wurtzite germanium carbide [P6$_{3}$mc] (-1% biaxial strain in the (0001) plane) was studied in PET-OMAD-S+D3(BJ) (machine-learned potential), where its mean lattice thermal conductivity at 300 K equals 282.6 W/(m K), its lattice thermal conductivity across the c axis at 300 K equals 294.0 W/(m K), its lattice thermal conductivity along the c axis at 300 K equals 259.6 W/(m K) and its mean lattice thermal conductivity at 300 K with a single isotope of each element equals 953.4 W/(m K).
tetragonal caesium superoxide [I4/mmm] was studied in GGA-PBEsol, where its density of states within about 0.2 eV of the Fermi level equals 2.086 states/eV per atom, its mean Fermi velocity equals 0.992 10⁵ m/s, its Drude plasma energy (mean over directions) equals 1.885 eV, its Drude plasma energy (in the basal plane) equals 1.450 eV, its Drude plasma energy (along c) equals 2.541 eV and its resistivity times mean free path, ρλ (mean over directions) equals 14.19 10⁻¹⁶ Ω m².
Within r²SCAN, lanthanum monophosphide (LaP) [P6$_{3}$/mmc] is found to have a volume of 28.6 Å³/atom. In experiments on LaP (Fm-3m), the volume is 27.18 Å³/atom (diffraction).
Within GGA-PBEsol, TiAl [P4/nmm] (2 + 2 superlattice) is found to have a density of 3.855 g/cm³, a mean distance to the nearest neighbour of 2.806 Å, a lattice constant a of 2.806 Å, a lattice constant c of 8.193 Å, a mean distance from Al to its 12 nearest neighbours of 2.834 Å and a mean distance from Ti to its 12 nearest neighbours of 2.838 Å. Measurements on TiAl (P4/mmm) find a density of 3.91 g/cm³.
Within GGA-PBEsol, SrB6 [Pm-3m] is found to have a bulk modulus of 152 GPa.
3C-SiC [F-43m] (+3% biaxial strain in the (110) plane) was studied in HSE06@PBE, where its calculated band gap equals 2.03 eV. When unstrained SiC (3C, F-43m) is measured, the band gap is 2.2 eV (bulk).
antifluorite dipotassium selenide [Fm-3m] was studied in PBE0@PBE, where its calculated band gap equals 3.78 eV.
Within HSE06@PBE, ordered CdS$_{0.5}$Se$_{0.5}$ [P-4m2] (+1% uniaxial strain along [001]) is found to have a calculated smallest direct gap of 1.612 eV.
Within WC, NaAlGe [P4/nmm] is found to have a calculated band gap of 0.00 eV.
Within GW (G₀W₀@PBE), rutile zinc(II) fluoride [P4$_{2}$/mnm] (+3% biaxial strain in the (001) plane) is found to have a calculated smallest direct gap of 7.200 eV. Measurements on unstrained ZnF2 (P42/mnm) find a band gap of 7.0 eV.
ordered In$_{0.5}$Al$_{0.5}$P [P3m1] (-4.5% biaxial strain in the (0001) plane, other dimensions held) was studied in GGA-PBE, where its hole mass (harmonic mean over directions) equals 0.319 m_e, its energy relative to the unstrained cell equals 56.34 meV/atom and its mean in-plane stress, positive in tension equals -9.331 GPa.
ordered Ga$_{0.5}$Al$_{0.5}$P [P3m1] (-2% biaxial strain in the (0001) plane) was studied in GGA-PBEsol, where its lattice constant a equals 3.770 Å, its lattice constant c equals 6.393 Å, its density equals 3.348 g/cm³, its mean distance to the nearest neighbour equals 2.331 Å, its shortest distance from Al to its first shell of neighbours equals 2.331 Å and its longest distance from Al to its first shell of neighbours equals 2.370 Å.
ZrTa3C4 [Pmmm] was studied in GGA-PBEsol, where its energy of formation equals -0.75 eV/atom.
zinc-blende ZnS [F-43m] (-1.5% biaxial strain in the (001) plane) was studied in GGA-PBEsol, where its mean electron mass equals 0.17 m_e. Measurements on unstrained ZnS (cubic, F-43m) find an electron mass of 0.34 m_e.
Within LDA, InAl$_{2}$NAs$_{2}$ [I-4m2] is found to have a volume of 18.5 Å³/atom.
rock-salt TiC [Fm-3m] (at 9 GPa) was studied in GGA-PBEsol (remark: without LO-TO splitting), where its top optical phonon equals 572 cm-1.
Nb$_{2}$CSn MAX phase was studied in PW91, where its density of states within about 0.2 eV of the Fermi level equals 0.452 states/eV per atom.
Within GGA-PBEsol, anatase-type zirconium oxide is found to have an elastic constant C33 of 219.1 GPa, an elastic constant C44 of 18.61 GPa, a Poisson's ratio (Hill average) of 0.402, a longitudinal speed of sound in a polycrystal of 7.005 km/s, a transverse speed of sound in a polycrystal of 2.839 km/s and an elastic Debye temperature of 395.1 K. Measurements on ZrO2 (phase not stated) find a Poisson's ratio of 0.3 (ceramic), a longitudinal speed of sound of 7020 m/s (ceramic, sample density 5.70 g/cm3) and a transverse speed of sound of 3.66 km/s (ceramic, sample density 5.70 g/cm3).
rock-salt scandium(III) nitride (+0.75% biaxial strain in the (001) plane) was studied in GGA-PBEsol, where its volume equals 11.3 Å³/atom. Experiment gives unstrained ScN (Fm-3m) a volume of 11.39 Å³/atom (diffraction).
Within HSE06@PBE, antifluorite Li2Se [Fm-3m] (+1.6% uniaxial strain along [001], other dimensions held) is found to have a calculated smallest direct gap of 4.324 eV.
kotulskite (PdTe) [P63/mmc] was studied in GGA-PBEsol (remark: doubtful), where its mean Fermi velocity equals 5.130 10⁵ m/s.
Within PET-OMAD-S (machine-learned potential), half-Heusler ScAuSn is found to have an energy of formation of -0.83 eV/atom.
lithium zinc thiophosphate (LiZnPS$_{4}$) [I-4] was studied in PET-OMat-S+D3(BJ) (machine-learned potential), where its energy of formation equals -0.76 eV/atom.
elemental barium-I (at 6 GPa) was studied in LDA, where its volume equals 36.8 Å³/atom. As measured, Ba (Im-3m) at ambient pressure has a volume of 62.50 Å³/atom (5 K, diffraction).
Within PET-OMat-S (machine-learned potential), LiBSiO$_{4}$ [I-4] (at 10 GPa) is found to have a mean lattice thermal conductivity at 300 K of 34.92 W/(m K), a lattice thermal conductivity across the c axis at 300 K of 34.98 W/(m K), a lattice thermal conductivity along the c axis at 300 K of 34.81 W/(m K) and a mean lattice thermal conductivity at 300 K with a single isotope of each element of 35.71 W/(m K).
IrCu [P4/mmm] was studied in GGA-PBEsol, where its elastic constant C13 equals 231.3 GPa, its elastic constant C33 equals 272.0 GPa, its elastic constant C44 equals 122.5 GPa, its Poisson's ratio (Hill average) equals 0.356, its longitudinal speed of sound in a polycrystal equals 4.770 km/s and its transverse speed of sound in a polycrystal equals 2.256 km/s.
calcium carbodiimide (CaCN$_{2}$) [R-3m] was studied in PBE0@PBE, where its calculated smallest direct gap equals 6.423 eV.
NaN3 [R-3m] (started as R3m) was studied in GGA-PBEsol, where its volume equals 14.6 Å³/atom.
Within optB88-vdW, Ruddlesden-Popper dibarium stannate (+1.6% uniaxial strain along [001]) is found to have an energy relative to the unstrained cell of 1.855 meV/atom and a uniaxial stress, positive in tension of 2.229 GPa.
Within bond-order (force field), wurtzite cadmium(II) selenide [P6$_{3}$mc] (at 1 GPa) is found to have a volume of 27.2 Å³/atom. In the lab, CdSe (P63mc) at ambient pressure shows a volume of 28.05 Å³/atom (diffraction).
Within GGA-PBEsol, YTlSe$_{2}$ [R-3m] is found to have a lowest optical phonon at the zone centre (negative if imaginary) of 46.67 cm⁻¹, a mean lattice thermal conductivity at 300 K of 1.581 W/(m K), a lattice thermal conductivity across the c axis at 300 K of 1.727 W/(m K), a lattice thermal conductivity along the c axis at 300 K of 1.289 W/(m K) and a mean lattice thermal conductivity at 300 K with a single isotope of each element of 1.587 W/(m K).
cubic diamond (carbon) (at 20 GPa) was studied in HSE06@PBE, where its calculated smallest direct gap equals 7.084 eV. In the lab, C (diamond, Fd-3m) at ambient pressure shows a smallest direct gap of 7.3 eV (Γ25'v to Γ15c).